1. GeO4Si (F-43m, no. 216): PBEsol effective mass of electrons 0.48 m_0
2. corundum (Al2O3): PET-OMat-S+D3(BJ) (machine-learned potential) cell volume per atom 9 Å³ per atom; vs experimental value: volume = 8.47 Å³/atom (diffraction)
3. O4ScTa (P-4m2, no. 115), at 1.5 GPa: PBEsol lattice parameter a 3.477 Å, c 5.115 Å, density ρ 7.784 g/cm^3, avg. NN distance rNN 2.014 Å, shortest Ta–neighbor distance in the first coordination shell 1.979 Å, first-shell Ta bond distance (max.) 1.979 Å
4. hexagonal BN, +3.38% shear strain between [11-20] and [1-100]: GFN1-xTB (tight binding) (remark: doubtful) hole effective mass (harmonic mean over directions) 1.256 m_0